## ordered Hf0.4Zr0.6O2 (space group I4/mmm, tetragonal), +2.25% biaxial (001) strain at constant perpendicular cell length
DFT (PBE) results
electron band mass: 0.91 mₑ

## W2MoS3Se3, nanosheet, strained +1% along both in-plane axes
DFT (PBEsol) results
hole effective mass (harmonic mean over directions): 2.037 mₑ

## NbTiO4 (space group Cmmm)
MACE-MPA-0 (machine-learned potential) results
remark: without LO-TO splitting
highest-frequency Γ mode without LO–TO splitting: 578 cm-1

## WMoSi4 (space group C2/m), -3% uniaxial strain along [001]
DFT (PBEsol) results
mean atomic volume: 13 Å³/atom

## cubic scandium mononitride
MS2 results
K0: 220 GPa
lab value: bulk modulus = 221 GPa (powder, synchrotron XRD in a diamond anvil cell to 53.9 GPa)

## Ga2PAs (space group P-4m2)
DFT (r2SCAN) results
K0: 80 GPa

## Au2InGaO4 (space group C2/m, monoclinic), uniaxial [001] strain of -3%
rVV10+SOC results
D(E) averaged from about 0.2 eV below to about 0.2 eV above EF: 0.138 states/eV per atom

## TiMo2Ni9 (space group R3m, rhombohedral)
EAM (force field) results
min. optical phonon freq. at Γ (imag. as negative): -35.03 cm-1

## Ge5Si9 (space group Cm, monoclinic)
DFT (PBE) results
min. Ge–1NN distance: 2.421 Å
largest Ge–ligand distance in the first coordination shell: 2.490 Å

## NaVO2S (space group P4/mmm, tetragonal), constrained to the NaTaO2S lattice
PET-OMat-S (machine-learned potential) results
remark: without LO-TO splitting
highest-frequency Γ mode without LO–TO splitting: 380 cm-1

## Ru2FeNi (space group C2/m, monoclinic), +2.4% biaxial strain parallel to (001)
PW91 results
total magnetic moment per atom: 0.6 μ_B/atom

## CoPt2Ni (space group Pmm2, orthorhombic)
DFT (PBE) results
D(E) averaged from about 0.2 eV below to about 0.2 eV above EF: 1.158 states/eV per atom
average Fermi velocity: 2.845 10⁵ m/s
spin polarization near the Fermi level: -62.42 %
max. atomic spin moment ms: 1.932 μ_B
intraband plasma frequency ωp (isotropic average): 5.694 eV
orientation-averaged ρλ product: 7.209 10⁻¹⁶ Ω m²

## omeiite (OsAs2) (space group Pnnm), +1.5% biaxial strain in the (010) plane, other dimensions held
HSE06@PBE results
theoretical direct band gap: 1.486 eV

## normal spinel magnesium gallate, -3% biaxial strain parallel to (001)
DFT (PBEsol) results
theoretical direct band gap: 3.299 eV

## NaGa4 (space group I4/mmm, tetragonal), -3.6% biaxial (001) strain at constant perpendicular cell length
DFT (PBEsol) results
remark: doubtful
largest Na–ligand distance in the first coordination shell: 3.465 Å

## RuTiAl2 (space group Fm-3m, cubic)
DFT (PBEsol) results
mean atomic volume: 14 Å³/atom